DFT results

crystal  space group  system  functional  result  expt.
tetragonal YOCl  P4/nmm  -  vdW-DF-cx  conduction-band effective mass 0.57 m0  -
ScAlN2  Cm, no. 8  uniaxial strain ∥ [001]: +1.5%  PBE  computed E_g (direct) 3.138 eV  -
TiO2 (titanium(IV) oxide)  P3121, no. 152  (0001) biaxial strain, ε = +2.4%  PBEsol  mean atomic volume 20 Å³ per atom  unstrained TiO2 (P42/mnm): volume = 10.41 Å³/atom (diffraction)
Ga4NAs3  Cmmm, no. 65  at a pressure of 12 GPa  PBEsol  mean density of states in a window of roughly ±0.2 eV centred on E_F 0.334 states/eV per atom  -
LiCo2Tl  P63/mmc, no. 194  -  PBEsol  computed band gap E_g 0.0 eV  -
BiVO3  P4mm, no. 99  at the lattice parameters of BiNiO3  PBE  mean density of states in a window of roughly ±0.2 eV centred on E_F 0.704 states/eV per atom; spin polarization near the Fermi level 91.71 %  -
zinc blende gallium mononitride  -  -  PBE  static relative permittivity 11  static permittivity = 9.3 (zincblende)
Lu2InGaO6  P-6m2, no. 187  -  r²SCAN  directionally averaged hole effective mass (harmonic mean) 1.289 m0  -